Simulation summary

- Ag1 Cd1 Hg2 Na4 in P-4m2, #115: DFT (r2SCAN) net spin moment 0.00 Bohr magnetons per atom
- Cd2 P2 Sr1 in P-3m1, #164: r²SCANh formation energy from the elements -0.77 eV/atom
- B2 Fe1 Ti2 in Cmmm, #65: DFT (r2SCAN) max. atomic moment 1.45 μB, saturation magnetisation μ_0M_s 0.00 T, absolute DOS spin polarization at EF 0.0 %, energy of the lowest non-ferromagnetic order relative to the ferromagnetic state -5 meV per magnetic atom
- Er1 Ge4 Ir3 Rh3 in P-6m2, #187: DFT (r2SCAN) average volume per atom 15.5 Å³/atom
- rhodium vanadate in P-1, #2: hybrid DFT (HSE06) theoretical Eg 0.99 eV
- Cr1 Fe1 O7 V1 in R3, #146: r²SCAN+U average volume per atom 16.3 Å³/atom
- Rh1 Si2 Sr1 Tc1 in I-4m2, #119: DFT (PBEsol) calculated density 6.38 g/cm3, N(EF) 0.31 per eV per atom
- Li1 N2 Sr1 in Amm2, #38: DFT (r2SCAN) formation energy from the elements -0.43 eV/atom
- ZrCo4P2 in P42/mnm: DFT (r2SCAN) formation energy from the elements -0.69 eV/atom
- silver bismuth telluride in R-3m, #166: DFT (r2SCAN) calculated density 8.01 g/cm3, decomposition energy (negative if stable) 22 meV atom⁻¹, cohesion energy 2.61 eV/atom [expt.: AgBiTe2 (room-temperature phase, hexagonal): density = 8.3 g/cm³ (298 K, not thermodynamically stable, X-ray)]
- O4 Re1 Si1 in Cmcm, #63: DFT (r2SCAN) average volume per atom 11.3 Å³/atom
- C2 Mg1 N4 Zn1 in R-3m, #166: r²SCAN+rVV10 bulk modulus B 119 GPa
- F6 Nb1 V1 in P312, #149: r²SCAN+U average volume per atom 13.3 Å³/atom
- CoRuF6 in P-1: r²SCAN+U max. atomic moment 2.63 μB, saturation magnetisation μ_0M_s 0.00 T, energy of the lowest non-ferromagnetic order relative to the ferromagnetic state -10 meV per magnetic atom
- Ba3 Co2 F4 Si2 in I4/mmm, #139, no spin: DFT (r2SCAN) formation energy from the elements -2.39 eV/atom
- I1 La2 P1 in P63/mmc, #194: r²SCAN+rVV10 calculated density 5.86 g/cm3, cohesion energy 5.07 eV/atom, N(EF) 0.36 per eV per atom
- Br1 Cl1 Cs1 in I4/mmm, #139: r²SCAN+rVV10 formation energy from the elements -1.57 eV/atom
- Np2 Se5 in P42/nmc, #137: DFT (r2SCAN) formation energy from the elements -1.44 eV/atom
- bismuth trioxide in P31c, #159: HSE06+D3 average volume per atom 15.0 Å³/atom [expt.: Bi2O3 (P-421c): volume = 16.88 Å³/atom (diffraction)]
- Fe2 Mo1 O12 Sr5 in R3, #146: r²SCAN+U calculated density 5.17 g/cm3, decomposition energy (negative if stable) 82 meV atom⁻¹
- As6 Ca5 Lu3 in R3, #146: DFT (r2SCAN) max. atomic moment 0.10 μB, saturation magnetisation μ_0M_s 0.03 T, absolute DOS spin polarization at EF 57 %, energy of the lowest non-ferromagnetic order relative to the ferromagnetic state 5 meV per magnetic atom
- Mg1 Mo2 O4 in Fd-3m, #227: r²SCAN+U current spin polarization P (maximized over direction) 0.0 %, maximum altermagnetic spin splitting 0.00 eV, mean altermagnetic band splitting 0.000 eV, energy of the lowest non-altermagnetic order relative to the lowest altermagnetic order -2.8 meV per magnetic atom
- Co1 Eu2 N2 Rh1 in Pmmm, #47: DFT (r2SCAN) max. atomic moment 6.53 μB, saturation magnetisation μ_0M_s 1.36 T, absolute DOS spin polarization at EF 81 %
- F4 Li1 O1 Ta1 in C2, #5: r²SCAN+rVV10 formation energy from the elements -3.40 eV/atom
- As4 Mn2 Rb3 Ta1 in Cm, #8: r²SCAN+rVV10 max. atomic moment 4.16 μB, saturation magnetisation μ_0M_s 0.00 T, energy of the lowest non-ferromagnetic order relative to the ferromagnetic state -68.2 meV per magnetic atom
- Cu1 La1 S3 Sn1 in P21/m, #11: hybrid DFT (HSE06) theoretical Eg 0.58 eV
- Ba1 Ge1 Ni1 in Pnma, #62: DFT (r2SCAN) average volume per atom 25.2 Å³/atom [expt.: volume = 25.03 Å³/atom (293 K, diffraction)]
- Cu2 Na1 O4 Ti1 in I-42m, #121: DFT (r2SCAN) average volume per atom 11.4 Å³/atom
- O5 U1 Zr1 in C2/c, #15: r²SCAN+rVV10 theoretical smallest valence-to-conduction band separation at the same k-point 2.33 eV
- ordered GeAs0.5P1.5 in Pnma, #62: DFT (r2SCAN) formation energy from the elements -0.01 eV/atom
- orthorhombic lithium selenogallate: DFT (r2SCAN) calculated density 4.16 g/cm3, decomposition energy (negative if stable) -81 meV atom⁻¹, cohesion energy 3.42 eV/atom [expt.: density = 4.24 g/cm³ (single crystal, calculated from X-ray cell)]
- lithium hexafluorophosphate in P-31c, #163: r²SCAN0 average volume per atom 10.0 Å³/atom